Calculations on LaAuS2 [Pnnm, orthorhombic] with DFT-r2SCAN yield a V/N of 25.8 Å3/atom.
With r²SCAN, against HSE06's band edges, we obtain for a Fe_i center in Al7BN8 [Cm, monoclinic] a donor energy level below the bottom of the conduction band of 2.12 eV, an acceptor energy level EA measured from the top of the valence band of 4.39 eV and a depth ΔE of the deepest defect level from the closer of Ec and Ev of 2.12 eV.
With DFT-r2SCAN, we obtain for the (201) surface of Nb6RuZn [Pm-3] an E_vac − EF of 4.12 eV.
Calculations on a neutral Ba vacancy in BaAg5 [P6/mmm] with DFT-r2SCAN yield a ΔM_tot per vacancy of 0.00 μ_B.
With DFT-r2SCAN, we obtain for a (100) slab of KAg2In3 [Cmcm, orthorhombic] a specific surface energy of 0.42 J m-2.
With the study of a defect (r²SCAN+rVV10, against HSE06's band edges), we obtain for a P_i center in galena (lead sulfide) [Fm-3m, cubic] a defect formation energy at mid-gap under the most favorable growth conditions of 2.66 eV and an interstitial formation energy at mid-gap (elemental reference) of 2.66 eV.
With DFT-r2SCAN, we obtain for PbTi2O6 [C2/m, monoclinic] an energy of the self-trapped hole level above the valence band maximum of 1.59 eV, an energy gain upon hole self-trapping of 0.36 eV and a depth of the self-trapped hole level on O of 1.59 eV.
With DFT-r2SCAN, we obtain for hcp silver a V/N of 17.3 Å3/atom. When it is measured, the volume is 17.81 Å³/atom (diffraction).